Computed values

Li6BP(PO4)2 in Imm2 by r²SCAN with independent particles and HSE06's gap, at long wavelengths → long-wavelength birefringence in the independent-particle approximation 0.469, static refractive index in the independent-particle approximation 1.97
Y2Sn3Te6 in C2/m by r²SCAN+rVV10 → frequency of the lowest-lying optical mode 17 cm⁻¹, frequency of the highest optical mode at the Γ point (LO–TO splitting included) 166 cm⁻¹
Ba2RuH6 in Fm-3m by r2SCAN → theoretical density 4.89 g cm⁻³, E_hull (compound itself excluded from the hull) -191 meV/atom, E_coh 3.38 eV atom⁻¹
hydrogen bromide (HBr) in Pnma by r²SCAN+D4 → atomic volume 22.6 A^3/atom; vs observed: HBr (Cmc21): volume 23.36 Å³/atom (diffraction)
CsAgSiTe3 in P213 by r2SCAN → theoretical density 4.59 g cm⁻³, E_hull (compound itself excluded from the hull) 67 meV/atom, E_coh 2.95 eV atom⁻¹
1T-stannic sulfide by G0W0 from r²SCAN (with r²SCAN's spin-orbit coupling added) → theoretical G0W0+SOC direct band gap 2.85 eV, theoretical G₀W₀+SOC gap difference Eg(direct) − Eg(fundamental) 0.55 eV
DyCuO3 in Pnma by r²SCAN+U → theoretical density 8.48 g cm⁻³, E_hull (compound itself excluded from the hull) 57 meV/atom
gallium orthovanadate (GaVO4) in I-4 by r2SCAN → theoretical density 2.64 g cm⁻³, E_hull (compound itself excluded from the hull) 40 meV/atom, E_coh 5.41 eV atom⁻¹
Rh8ZnSi3 in Pm, (010)-oriented surface by r2SCAN → E_surf 2.12 J m⁻²
Ta10Sb5As2I in Pm by r²SCAN+rVV10 → heat of formation -0.22 eV atom⁻¹
TiSi39C40 in Pm, gap: HSE06, wavelength: 589, thickness: 500 by r²SCAN with independent particles and HSE06's gap, at 589 nm → sub-direct-gap refractive index n(589 nm) 2.63, Δn at 589 nm (for hν < direct Eg) 0.048
Cs6TlGaSb4 in P-1 by Boltzmann equation in r²SCAN → off-diagonal fraction κOD/κL at 300 K (BTE, r2SCAN) 48.00 %, r2SCAN Boltzmann-transport lattice thermal conductivity anisotropy (highest/lowest direction) at 300 K 1.56, lattice contribution to the thermal conductivity along the least conducting axis at 300 K, calculated by solving the BTE with the r²SCAN functional 0.14 W/(m·K), r2SCAN BTE mode-averaged phonon linewidth normalized by frequency at 300 K 7.80 %, average lattice thermal conductivity at 300 K (r2SCAN) 0.18 W/(m·K)
Pb3LaTiNb3O14 in P1 by r²SCAN with independent particles and HSE06's gap, where absorption reaches 1 per μm (remark: by direct transitions alone, 0.22 eV above the indirect gap) → E(α = 1 μm⁻¹) 2.96 eV
MnV5O12 in Pm by r²SCAN+U → E_hull (compound itself excluded from the hull) 38 meV/atom
KCu2ScB2S6 in P-3 by HSE06 → theoretical VBM–CBM gap 2.76 eV
NaCu2Ga8 in I4/mmm by r2SCAN → RMS Fermi velocity vF,rms 9.73 10⁵ m/s, ωp,a 6.91 eV, ħω_p,b 6.91 eV, intraband plasma frequency for c-axis polarisation 3.90 eV
SrCaHgSn in P4/nmm by r2SCAN → atomic volume 30.1 A^3/atom
KMgAlP2 in P3m1 by HSE06 → net spin moment 0.00 μB/atom
BiRu2O7 in I212121 by r2SCAN → atomic volume 13.2 A^3/atom
Hg3HfTe2Br6 in P-3m1, wavelength: 355, thickness: 2000, diameter: 50, bias: 3, gap: HSE06, bands: semilocal by AMSET (on r²SCAN's bands) → electron mobility in the photodiode 5.0 cm²/Vs, hole mobility in the photodiode 2.7 cm²/Vs
NaSrVSiO6 in F-43m by r2SCAN → bulk modulus 215 GPa
La3TiO6 in Cmc21 by r²SCAN+U (remark: the magnetic order is undecided) → net spin moment 0.10 μB/atom
Ba2BiHgO6 in Fm-3m by r²SCAN+rVV10 → ωp,a 3.38 eV, ħω_p,b 3.38 eV, intraband plasma frequency for c-axis polarisation 3.38 eV, intraband plasma frequency maximised over crystal directions 3.38 eV
Hf2Ti3GeO12 in Pc by r2SCAN → bulk modulus 201 GPa
Zn3TeS2 in Cmc21 by r2SCAN → ion-clamped dielectric constant (r²SCAN) 6.27
Cd3InGa2As3S3 in Pmm2 by TASK → theoretical Eg,dir^TASK − Eg,fund^TASK 0.00 eV
Sr8LaHf3V6O27 in P-31m by r2SCAN → rigidity modulus 101 GPa, Young's modulus E 257 GPa
Ta2Zn3Al14Ge in I4/mmm by r²SCAN, from the optical spectrum → plasma frequency of the conduction electrons 5.14 eV
Cs2Cd3Te4 in Ibam, temperature: 300 by HSE06 → lattice thermal conductivity along the most conductive direction at 300 K from the Boltzmann transport equation with HSE06 0.41 W/(m·K), isotopically pure mean κL at 300 K (HSE06, BTE) 0.35 W/(m·K), fraction of the scattering of heat-carrying phonons arising from four-phonon (4ph) processes in an HSE06 Boltzmann transport calculation at 300 K 23.0 %, phonon mean free path at which the normalized cumulative κL reaches 0.5 (BTE with HSE06, T = 300 K) 7.5 nm, κL along a at 300 K (HSE06, BTE) 0.41 W/(m·K), HSE06-BTE κl ∥ b at 300 K 0.39 W/(m·K)
Na3Sc3Zr2O6N2 in R-3m by r²SCAN+rVV10 → bulk modulus 137 GPa
Zr4InB7 in P-3m1 by PBEsol → net spin moment 0.00 μB/atom
PdAu2Si2Se6 in Pbam, temperature: 900, bands: hse06, carriers: holes, doping: 19 by phonons at Γ and the response to a field (r²SCAN+rVV10) → DC dielectric constant specified in the AMSET settings 8.3, effective polar-optical-phonon (POP) energy 30 meV